DFT results

crystal & symmetry & system & method & remark & result & experiment \\
\hline
wurtzite indium phosphide & - & (10$\bar{1}$0)-oriented surface, 3.6 Å thick film & HSE06@PBE & - & calculated smallest direct gap 2.530 eV & InP (P63mc): band gap = 1.42 eV (nanostructure, 300 K, photoluminescence) \\
intermetallic PtCuAl$_4$ & P4/mmm & neutral H$_\text{i}$, vs. pure elements, 24 atoms/cell & MACE-MPA-0 (machine-learned potential) & - & defect formation energy 0.43 eV & - \\
thorium oxyselenide & P4/nmm & Te$_\text{Se}$, 1/8 substitution & DFT-r2SCAN & - & lattice constant a 4.049 Å; lattice constant c 7.177 Å; mean distance from the doped site to its 13 nearest neighbours 3.333 Å; change in volume per atom 2.030 % & - \\
SnGe7Si4 & P3m1 & - & BLYP & - & calculated gap between filled and empty levels 0.000 eV & - \\
AlIn5P3As3 & Cm & - & DFT-PBE & - & energy of mixing from Al2PAs and In2PAs in the Cm structure 6.391 meV/atom & - \\
zirconium titanate & P2$_1$ & (001)-oriented surface, 15.2 Å thick film & vdW-DF-cx & - & electron affinity 1.53 eV & - \\
GeSc$_4$Te$_7$ & P$\bar{3}$m1 & neutral V$_\text{Sc}$ (site 2 of 2), vs. pure elements, 36 atoms/cell & DFT-PBEsol & doubtful: it includes the strain energy of another functional's geometry & defect formation energy 4.33 eV & - \\
Cd$_2$SSe & Pmn2$_1$ & (100)-oriented surface, 8.3 Å thick film & DFT (LDA) & - & electron affinity 4.49 eV & - \\
Al$_2$PAs & R3m & - & DFT-PBE & - & bulk modulus 75 GPa & - \\
strontium zirconium titanium oxide Sr$_2$ZrTiO$_6$ & I4/m & - & DFT-PBEsol & - & calculated band gap 2.71 eV & - \\
Cd$_5$HgS$_5$Se & P31m & neutral V$_\text{Cd}$ (next to 4 S), vs. pure elements, 36 atoms/cell & DFT-r2SCAN & - & defect formation energy 4.39 eV & - \\
Mg$_2$TiSiO$_6$ & R3 & In$_\text{Ti}$, 1/4 substitution & DFT-PBEsol & - & net spin moment of the cell 0.999 μB; largest spin moment on one atom 0.109 μB & - \\
hexagonal graphite (carbon) & - & - & rev-vdW-DF2 & - & volume 8.7 Å³ per atom & volume = 8.82 Å³/atom (diffraction) \\
tungsten disulfide & - & neutral V$_\text{W}$ in a sheet, 36-atom supercell, S-rich conditions & DFT-PBEsol & doubtful: it includes the strain energy of another functional's geometry & defect formation energy 4.23 eV & - \\
rubidium indium sulfide Rb$_3$InS$_3$ & C2/m & neutral V$_\text{In}$, 28-atom host supercell & rSCAN & - & calculated widest gap near the Fermi level 2.369 eV; calculated gap between filled and empty levels 0.183 eV & - \\
GeO2 & - & (001) film, about 11 Å thick, with Se for the outermost O & DFT-PBE & - & mean distance to the nearest neighbour 1.813 Å; height between the outermost atoms 12.12 Å; distance from a replaced site to the nearest atom of the rest of the film 2.166 Å & - \\